Simulation summary

With r²SCAN+U, we obtain for KNa₂FeO₃ [Pnma] an average volume per atom of 14.7 A^3/atom. Experiment gives it a volume of 14.69 Å³/atom (diffraction).
Calculations on fcc Ni (ISPIN = 1) with r²SCAN yield an average volume per atom of 10.4 A^3/atom. Measurements on Ni (Fm-3m) find a volume of 10.94 Å³/atom (diffraction).
Calculations on CrTa₂S₆ [P3̄1m] with r²SCAN yield an average volume per atom of 19.2 A^3/atom.
Calculations on NiIr₂Se₄ [C2/m] with r²SCAN yield an average volume per atom of 19.0 A^3/atom.
Calculations on Ag₂HgGeSe₄ [I4̄2m] with r²SCAN+rVV10 yield an average volume per atom of 26.1 A^3/atom.
Calculations on FeCo₄Ga₅ [P4/mmm] with r²SCAN yield an average volume per atom of 11.9 A^3/atom.
With r²SCAN, we obtain for Sr₄Al₆O₁₂Te [I4̄3m] an average volume per atom of 18.0 A^3/atom.
Calculations on MnCo8 [I4/mmm] with r²SCAN yield an average volume per atom of 11.2 A^3/atom.
Calculations on Sr₃Cu₂Fe₂O₅S₂ [I4/mmm] with r²SCAN yield an average volume per atom of 14.4 A^3/atom.
With r²SCAN, we obtain for RbLiCl2 [Cmcm] an average volume per atom of 26.8 A^3/atom.
With r²SCAN+rVV10, we obtain for BaIn₂P₂ [P6₃/mmc] an average volume per atom of 27.7 A^3/atom. When BaIn2P2 (P21/m) is measured, the volume is 26.92 Å³/atom (90 K, diffraction).
Calculations on Mg₃Se₂S [P3̄m1] with r²SCAN yield an average volume per atom of 19.5 A^3/atom.
Calculations on MgScCrS₄ [Imma] with r²SCAN yield an average volume per atom of 20.2 A^3/atom.
With r²SCAN+rVV10, we obtain for CuInTe2 [I-42d] an average volume per atom of 29.8 A^3/atom. Experimentally, it has a volume of 29.33 Å³/atom (diffraction).
Calculations on SrGa₁₂O₁₉ [P6₃mc] with r²SCAN yield an average volume per atom of 10.4 A^3/atom.
With r²SCAN, we obtain for BaSr₇MnTi₇O₂₄ [R3m] an average volume per atom of 11.9 A^3/atom.